Computed values

Formula; Space group; Case; Functional; Remark; Result; observed
ScAlSb2; #160; (11-20) surface plane, 6.7 Å film; DFT-PBE; doubtful: the cell's symmetry or starting geometry may have kept it from a lower structure; electron affinity 4.37 eV; -
MgTiB4; #191; -; DFT (LDA); without LO-TO splitting; top zone-centre optical mode 907 cm-1; -
IrCuAl4; #97; Ni on the Ir site, 1 in 4; DFT-PBEsol; -; substitution energy E_sub 0.58 eV; -
ThCr2Si2-type BaRu2As2; #139; (101) surface plane, 7.9 Å film; PET-MAD-S 1.6 (machine-learned potential); -; surface formation energy 1.33 J/m^2; -
Ag2CuAl2; C2/m; (001) surface, 4.6 Å film; DFT-PBE; -; E_vac − EF 4.24 eV; -
PtNiSi; #156; (11-20) surface plane, 3.9 Å film; RPBE; doubtful: it includes the strain energy of another functional's geometry; surface formation energy 1.63 J/m^2; -
HfAl3; C2/m; Ga substituting for Al (site 1 of 3), 1 in 24; DFT-PBEsol; -; DOS within ~0.4 eV of EF 0.268 states/eV per atom; -
ordered W0.5Mo0.5Se2; #12; 2D form, 2 layers; HSE06@PBE; -; ionisation energy 5.17 eV; -
ordered Ga0.2Al0.8Sb; #160; (11-20) surface plane, 8.7 Å film; DFT-PBEsol; -; electron affinity 4.21 eV; -
Sc2AlN3; #12; -; DFT-PBEsol; -; formation energy per atom -1.75 eV per atom; -
Ni2GaAl2; #156; (11-20) surface plane, 6.0 Å film; DFT (LDA); doubtful; DOS within ~0.2 eV of EF 0.470 states/eV per atom; -
NiAg2; #69; -; DFT-PBEsol; -; "unit-cell parameter a 3.916 Å; unit cell dimension b 3.917 Å; unit cell dimension c 11.34 Å; crystallographic density Dx 10.48 g/cm³; ⟨dNN⟩ 2.643 Å; average distance between Ag and its 12 nearest neighbours 2.766 Å"; -
In3AsSb2; #44; neutral In interstitial, under -0.75% of biaxial strain in the (100) plane ({110} on the underlying cubic axes), 30-atom cell, from the pure elements; PET-OMat-S (machine-learned potential); -; formation energy E_f 1.53 eV; -
Co3Sn2S2; R-3m; -; DFT-PBEsol; -; largest on-site spin moment 0.336 Bohr magnetons; ordered moment = 0.3 μB (rhombohedral shandite, for Co, earlier transport measurements as cited)
CoAl3; #166; -; EAM (force field); without LO-TO splitting; top zone-centre optical mode 363 cm-1; -
ordered CdS0.75Se0.25; #215; P on the S site, 1 in 12; DFT-PBE; -; "unit-cell parameter a 6.002 Å; doped-site bond distance d_avg, averaged over the 4 nearest neighbours 2.525 Å; relative variation of the volume per atom -0.019 %"; -
4H-silicon carbide; #186; N on the C site (site 2 of 2), 1 in 16; PBEsol+D3; doubtful; "net magnetic moment of the simulation cell (spin only) 0.182 Bohr magnetons; largest on-site spin moment 0.025 Bohr magnetons"; -
ZrSiN2F2; -; film, in (010) orientation,, about 7 Å thick (on the ordered crystal's own axes); DFT-r2SCAN; -; ionisation energy 6.15 eV; -
Cu3Au-type PdCu3; -; (111) surface plane, 4.3 Å film; SevenNet-l3i5 (machine-learned potential); -; surface formation energy 1.25 J/m^2; -
rock-salt NaCl; -; (110) surface plane, 15.8 Å film; DFT-PBEsol; -; surface formation energy 0.35 J/m^2; NaCl (Fm-3m): surface energy = 0.3 J/m² (experimental)
rock-salt LiCl; Fm-3m; Mg substituting for Li, 1 in 27; DFT-r2SCAN; -; "unit-cell parameter a 5.156 Å; doped-site bond distance d_avg, averaged over the 6 nearest neighbours 2.743 Å; relative variation of the volume per atom 2.584 %"; -
ZrTi2GeO8; #6; -; revPBE; doubtful; directionally averaged hole effective mass (harmonic mean) 4.675 m0; -
ordered As2Se1.5S1.5; -; 2D form; DFT (LDA); doubtful; electron affinity 3.61 eV; -
ZrTiN2; R-3m; -; DFT-PBE; -; DOS within ~0.4 eV of EF 0.413 states/eV per atom; -